Simulation summary

According to DFT (PBE), WZ AlAs (+3% (0001) biaxial strain, out-of-plane dimension fixed) (remark: doubtful) has a low-frequency dielectric constant of 12. Experiment gives unstrained AlAs (zincblende, F-43m) a static permittivity of 10.06. According to DFT (PBEsol), Li1 Mg1 N1 in P42/mmc, No. 131 has a density of 2.432 g/cm^3, a mean nearest-neighbour (NN) spacing of 2.157 Å, a length of lattice vector a of 3.487 Å, a unit-cell edge length c of 5.081 Å and an average distance from the Mg site to its 3 nearest neighbors of 2.157 Å. As measured, Li1 Mg1 N1 (antifluorite type) has a density of 2.41 g/cm³. At the DFT (PBEsol) level, Cd3 Se1 Te2 in Imm2, No. 44 (external pressure of 4 GPa) shows a maximum first-shell bond length around selenium of 2.592 Å and a volumetric change of -7.128 %. At the DFT (PBEsol) level, δ′-NbN in P63/mmc (started as P63/mmc) shows a mean density of states in a window of roughly ±0.2 eV centred on EF of 0.202 states/eV per atom, an average electron speed at the Fermi level of 4.742 10⁵ m/s and a total energy with respect to the NaCl-type structure of -154.8 meV per atom. At the GFN1-xTB (tight binding) level, As2 B5 Ga1 N4 in P3m1, No. 156 (external pressure of 4 GPa) shows a volume of 10 Å³/atom. At the DFT (PBE) level, cubic PbZrO3 shows a polycrystalline shear modulus in the Voigt-Reuss-Hill approximation of 78.13 GPa, a VRH Young's modulus of 201.0 GPa, an elastic stiffness coefficient c11 of 294.0 GPa, an elastic stiffness coefficient c12 of 88.13 GPa, an elastic stiffness coefficient c44 of 64.88 GPa and a Voigt-Reuss-Hill Poisson ratio ν_VRH of 0.286. Experiment gives it a C11 of 212 GPa (cubic perovskite, single crystal, paraelectric phase, 151 K above Tc, slightly clamped, Brillouin light scattering) and a C44 of 71.3 GPa (cubic perovskite, single crystal, paraelectric phase, about 151 K above the antiferroelectric transition, Brillouin light scattering). According to DFT (PBEsol), Ga1 Ni2 Sb1 in Pmn21, No. 31 (-1.2% [001] uniaxial strain) has a calculated energy band gap of 0.0 eV. At the DFT (PBE) level, Au1 Pt1 Sn8 in C222, No. 21 shows a B0 of 54 GPa. At the DFT (PBE) level, Ga1 In3 P4 in P-43m, No. 215 (+2.4% equibiaxial strain in (111)) shows a length of lattice vector a of 5.915 Å, a density of 4.322 g/cm^3, a mean nearest-neighbour (NN) spacing of 2.495 Å, a minimum distance from In to its nearest neighbors of 2.574 Å, a maximum first-shell bond length around indium of 2.609 Å and a lattice strain perpendicular to the (111) planes of -1.215 %. At the rev-vdW-DF2 level, VMoO5 in P4/n (+2.4% biaxial strain in the (001) plane) shows a length of lattice vector a of 6.752 Å, a unit-cell edge length c of 4.174 Å, a density of 3.960 g/cm^3, a mean nearest-neighbour (NN) spacing of 1.738 Å, a minimum distance from V to its nearest neighbors of 1.622 Å and a maximum first-shell bond length around vanadium of 1.622 Å. As measured, unstrained VMoO5 (P4/n) has a = 6.608, c = 4.265 Å. At the PET-OMat-S (machine-learned potential) level, CuInAsCl in I212121 (-1% biaxial strain in the (100) plane) shows a strain energy of 0.680 meV per atom and a ⟨σ∥⟩ (tension positive) of -0.421 GPa. At the MACE-MPA-0 (machine-learned potential) level, Ag1 Pd1 Ti2 in Pmm2, No. 25 shows a heat of formation of -0.2 eV/atom. At the r2SCAN meta-GGA level, Ga2AlSbAs2 in Pm shows a density of 4.894 g/cm^3, a mean nearest-neighbour (NN) spacing of 2.485 Å, a length of lattice vector a of 7.143 Å, a length of lattice vector b of 4.127 Å, a unit-cell edge length c of 10.08 Å and a β (conventional cell) of 90.05 °. At the PET-OMAD-S (machine-learned potential) level, Hf3 O8 Zr1 in P-4m2, No. 115 (+1.2% equibiaxial strain in (001)) shows a volume of 11 Å³/atom. According to DFT (PBEsol), Y2CdO4 in I4/mmm (at 4 GPa) has a length of lattice vector a of 4.055 Å, a unit-cell edge length c of 11.13 Å, a density of 6.428 g/cm^3 and a mean nearest-neighbour (NN) spacing of 2.178 Å. At the GLLB-SC level, Hg2 Te3 Zn1 in C2, No. 5 (+1% equibiaxial strain in (001)) (remark: doubtful) shows a hole effective mass (harmonic mean over directions) of 0.567 m_0. According to DFT (PBE), C1 Pb1 Se1 Sn1 in P3m1, No. 156 (remark: doubtful: it includes the strain energy of another functional's geometry) has a heat of formation of 0.5 eV/atom. At the DFT-LDA level, GaP in P63/mmc shows a volume of 16 Å³/atom. As measured, GaP (F-43m) has a volume of 20.24 Å³/atom (diffraction). At the r2SCAN+D4 level, Al4 As2 Bi1 Sb1 in R3m, No. 160 shows a hole effective mass (harmonic mean over directions) of 0.176 m_0. According to MACE-MPA-0 (machine-learned potential), Li6MgO4 in P63mc has a B0 of 81 GPa. At the DFT (PBEsol) level, anatase TiO2 in I41/amd, No. 141 shows a low-frequency dielectric constant of 49. When TiO2 (I41/amd) is measured, the static permittivity is 31 (anatase, average over directions). According to DFT (PBEsol), In4TeSeS2 in Fmm2 has a heat of formation of -0.4 eV/atom. At the GLLB-SC level, Ge3 N8 Si3 in P-6, No. 174 (+1% equibiaxial strain in (0001)) shows a calculated energy band gap of 4.8 eV. At the r2SCAN meta-GGA level, Mo1 O6 W1 in Cmm2, No. 35 (+3% [001] uniaxial strain) shows a maximum first-shell bond length around molybdenum of 1.803 Å and a mean transverse strain ε_trans of -0.856 %.